Computed values

| Formula | Space group | System | Functional | Remark | Result | experiment |
|---|---|---|---|---|---|---|
| In2GeTe | I-42d | (001) in-plane biaxial strain of +1.6% | vdW-DF-cx | - | volume 33.8 Å³/atom | - |
| CsCl-type iron monosilicide | - | (110) in-plane biaxial strain of -1% | CHGNet 0.3.0 (machine-learned potential) | without LO-TO splitting | highest zone-center phonon 107 cm-1 | unstrained FeSi (cubic B20, P213): highest zone-centre phonon 436 cm⁻¹ (Raman scattering) |
| Be2CdZn3Te6 | P3m1 | - | PBEsol | - | lowest optical phonon at the zone centre (negative if imaginary) 24.64 cm⁻¹; mean electronic relative permittivity 8.514; long-wavelength refractive index (mean over directions) 2.918 | - |
| ZrTiPt | Imma | - | LDA | - | density of states within about 0.2 eV of the Fermi level 1.024 states/eV per atom | - |
| ordered W0.25Mo0.75Te2 | Imm2 | - | r2SCAN+rVV10 | doubtful | hole mass (harmonic mean over directions) 1.353 m_e | - |
| AlWN3 | P21/m | - | r2SCAN | - | hole mass (harmonic mean over directions) 1.131 m_e; shear modulus (Hill average) 39.82 GPa; Young's modulus (Hill average) 98.16 GPa; Poisson's ratio (Hill average) 0.233; longitudinal speed of sound in a polycrystal 4.210 km/s | - |
| ZnAg | P4/nmm | - | WC | - | density of states within about 0.2 eV of the Fermi level 0.257 states/eV per atom | - |
| Al4AsSb3 | P3m1 | -1.5% uniaxial strain along [0001] | HSE06 | - | calculated band gap 0.89 eV | - |
| SnMoS4 | R3m | - | HSE06+D3(BJ) | - | volume 18.8 Å³/atom | - |
| Hf2O | P-3m1 | - | LDA | - | density of states within about 0.2 eV of the Fermi level 0.254 states/eV per atom; mean Fermi velocity 6.140 10⁵ m/s | - |
| Ga2NSb | Pmc21 | uniaxially strained by +2.4% along [100] | optPBE-vdW | - | density of states within about 0.2 eV of the Fermi level 0.213 states/eV per atom; energy relative to the unstrained cell 2.564 meV/atom; uniaxial stress, positive in tension 1.765 GPa | - |
| RbBiCl3F | Cm | - | PBEsol | - | mean distance from the Bi site to its first shell of neighbours 2.277 Å | - |
| ScPdIn | Cmcm | - | LDA | - | volume 18.0 Å³/atom | - |
| Ni7Ag | Fm-3m | - | optB88-vdW | - | density of states within about 0.2 eV of the Fermi level 1.550 states/eV per atom; spin polarisation near the Fermi level -76.53 %; largest spin moment on one atom 0.606 μB | - |
| TaV2Ge6 | C222 | - | PET-OMat-S (machine-learned potential) | - | volume 15.4 Å³/atom | - |
| Y2La2ON3 | Pm | - | PBEsol+SOC | - | density of states within about 0.2 eV of the Fermi level 0.182 states/eV per atom | - |